Crystal & Space group & System & measured & Functional & Remark & Result \\
\hline
Al$_{3}$GaBi$_{4}$ & P-43m & (001) biaxial strain, ε = -0.5% & - & HSEsol & - & calculated band gap 0.00 eV \\
NiCu2 & Fm-3m & - & - & PBEsol & - & lattice constant a 5.393 Å; density 7.867 g/cm³; mean distance to the nearest neighbour 2.335 Å \\
RuCoNi2 & Cc & +2.4% uniaxial strain along [100], other dimensions held & - & SevenNet-l3i5 (machine-learned potential) & - & energy relative to the unstrained cell 6.709 meV/atom; uniaxial stress, positive in tension 7.431 GPa \\
rock-salt YP & Fm-3m & - & volume = 22.57 Å³/atom (diffraction) & TPSS & - & volume 22.8 Å³ per atom \\
FeCoB$_{2}$ & I-4m2 & ε$_{biax}$ = -2.25% in the (001) plane, all other strains zero & - & PBE & - & mean distance to the nearest neighbour 1.933 Å; shortest distance from B to its first shell of neighbours 1.781 Å; longest distance from B to its first shell of neighbours 1.781 Å \\
Al$_{2}$SeS & P3m1 & P3m1-type order, 33% pairs of dissimilar atoms & - & r2SCAN+D3(BJ) & - & calculated band gap 1.67 eV \\
NaLiNb$_{2}$O$_{6}$ & R3 & - & - & PBE & - & formation energy -2.53 eV per atom \\
Y$_{6}$ScInN$_{8}$ & C2/m & - & - & PET-OMat-S (machine-learned potential) & without LO-TO splitting & highest zone-center phonon frequency 558 cm⁻¹ \\
Zn$_{2}$Cd$_{4}$SeTe$_{5}$ & Pmm2 & ε$_{biax}$ = +2.4% in the (010) plane, all other strains zero & - & PBE0@PBE & - & calculated smallest direct gap 1.866 eV \\
SnMoSe$_{4}$ & P-6m2 & ε$_{biax}$ = +2.25% in the (0001) plane, all other strains zero & - & LDA & - & density of states within about 0.2 eV of the Fermi level 0.303 states/eV per atom \\
V2WTa2C5 & R-3m & - & - & PBEsol & - & volume 10.0 Å³ per atom \\
In2O & Pn-3m & - & - & LDA & doubtful & elastic constant C11 82.47 GPa; elastic constant C12 54.91 GPa \\
SnSi & F-43m & -1.5% biaxial strain in the (111) plane & - & PET-MAD-S 1.6+D3(BJ) (machine-learned potential) & - & lowest optical phonon at the zone centre (negative if imaginary) 350.4 cm⁻¹ \\
ZrMoGeSi3 & Amm2 & - & - & PBEsol & - & lattice constant a 4.646 Å; lattice constant b 4.692 Å; lattice constant c 8.294 Å; density 6.320 g/cm³; mean distance to the nearest neighbour 2.692 Å; shortest distance from Mo to its first shell of neighbours 2.696 Å \\
Sn$_{5}$SSe$_{2}$Te$_{2}$ & Imm2 & - & - & PBEsol & - & formation energy -0.35 eV per atom \\
Cd4MgSe5 & I-4m2 & - & - & PBEsol & - & elastic constant C13 45.39 GPa; elastic constant C33 61.36 GPa; elastic constant C44 22.28 GPa; Poisson's ratio (Hill average) 0.365; longitudinal speed of sound in a polycrystal 3.714 km/s; transverse speed of sound in a polycrystal 1.713 km/s \\